At the DFT-HSE06 level, monoclinic Na2PdP2 (space group P21/c, no. 14) shows a calculated least direct gap of 1.33 eV.
At the PBE0 level, PbFCl-type barium fluoroiodide shows a volume of 29.6 Å³/atom. In experiments on BaIF (P4/nmm), the volume is 28.74 Å³/atom (diffraction).
According to DFT-r2SCAN, vacancy-ordered double perovskite Rb2HfCl6 (space group Fm-3m) has a bulk modulus of 14 GPa.
According to DFT-r2SCAN, rhombohedral PdRhF6 (space group R-3, no. 148) has a density of 5.49 g/cm³, an energy above competing phases of 14 meV/atom and a cohesive energy of 3.48 eV/atom.
According to r2SCAN+U, monoclinic RbV3O6 (space group P21/c, no. 14) has a volume of 15.2 Å³/atom.
At the r2SCAN+U+rVV10 level, Mn2OCl2 (space group I4/mmm) shows a largest atomic moment of 4.07 μB, a magnetisation of 0.00 T and a lead of parallel spins over the best other order of -104 meV per magnetic atom.
At the DFT-r2SCAN level, trigonal La4Cu2S3 (space group P-3m1, no. 164) shows a net magnetic moment of 0.00 μB/atom.
At the DFT-r2SCAN level, tetragonal VSiAs (space group P4/nmm, no. 129) shows a net magnetic moment of 0.00 μB/atom.
At the DFT-r2SCAN level, LaLuAl2O6 (space group Pmc21) shows a bulk modulus of 203 GPa.
According to DFT-r2SCAN, Yb3Si5 (space group P-62m) has a formation energy of -0.59 eV/atom. Experimentally, it has a formation enthalpy of -330 kJ/mol, or -0.428 eV/atom (298 K, Knudsen effusion mass spectrometry and weight loss).
At the DFT-r2SCAN level, tetragonal KMnGa2As (space group P4/nmm, no. 129) shows a formation energy of -0.40 eV/atom.
At the DFT-r2SCAN level, tetragonal MgCrAs (space group P4/nmm, no. 129) shows a net magnetic moment of 0.00 μB/atom.
According to r2SCAN+rVV10, YbBrF (space group P4/nmm) has a formation energy of -3.19 eV/atom.
At the HSE06+D3 level, rhombohedral RbBiS2 (space group R-3m, no. 166) shows a calculated band gap of 2.10 eV. In the lab, it shows a band gap of 1.36 eV (300 K, thermal gap).
According to DFT-PBE, cubic cesium chloroplatinate (space group Fm-3m, no. 225) has a density of 3.77 g/cm³, an energy above competing phases of -166 meV/atom and a cohesive energy of 3.04 eV/atom. Measurements on it find a density of 4.197 g/cm³.
According to DFT-PBE, tetragonal lanthanum vanadate (space group I41/a, no. 88) has a volume of 13.7 Å³/atom. As measured, LaVO4 (P21/c) has a volume of 13.90 Å³/atom (293 K, diffraction).
According to DFT-r2SCAN, tetragonal copper disulfide (space group P42/mnm, no. 136) has a volume of 22.4 Å³/atom. In experiments on CuS2 (P21), the volume is 15.46 Å³/atom (293 K, diffraction).
According to PBEsol+U+V (U and V by linear response), tetragonal chromium antimonate (space group I41md, no. 109) (element: Cr) has a band gap by PBEsol+U+V of 1.69 eV.
According to DFT-r2SCAN, Li6ZnGe2 (space group P3m1) has a bulk modulus of 40 GPa.
At the r2SCAN+U level, Co3O2(BO3) (space group P2/m) shows a density of 5.35 g/cm³ and an energy above competing phases of 32 meV/atom.
At the DFT-PBEsol level, rhombohedral Dy2SiTe (space group R3m, no. 160) shows a density of 7.69 g/cm³ and a states at Fermi level of 0.30 per eV per atom.
At the DFT-PBE level, Nb6AlSn (space group Pm-3) shows a net magnetic moment of 0.00 μB/atom.
At the DFT-PBE level, monoclinic LiMn2F6 (space group P21/c, no. 14) shows a net magnetic moment of 1.00 μB/atom.
At the DFT-HSE06 level, tetragonal La3WN5 (space group I4/mcm, no. 140) shows a calculated band gap of 1.57 eV.
At the DFT-PBE level, tetragonal Ba2Au2O5 (space group P42/m, no. 84) shows a formation energy of -1.37 eV/atom.
At the DFT-r2SCAN level, TaV2Si (space group Ama2) shows a net magnetic moment of 0.21 μB/atom.
At the DFT-HSE06 level, CsAg2As (space group I41/amd) shows a calculated least direct gap of 1.33 eV.
At the r2SCAN+U level, tetragonal Cr2AsO6 (space group P42/mnm, no. 136) shows a net magnetic moment of 0.56 μB/atom.
At the G0W0 with spin-orbit coupling level, monoclinic LaPCl (space group P21/c, no. 14) shows a calculated band gap of 1.60 eV.
At the r2SCAN+rVV10 level, monoclinic KCu3S3 (space group C2/m, no. 12) shows a density of 3.88 g/cm³, a cohesive energy of 3.76 eV/atom and a states at Fermi level of 0.649 per eV per atom.
At the DFT-PBEsol level, hexagonal Zr3Ti2Sn3C (space group P63/mcm, no. 193) shows a formation energy of -0.75 eV/atom.
According to DFT-r2SCAN, ThCr2Si2-type SrCo2Si2 (treated as non-magnetic) has a bulk modulus of 82 GPa.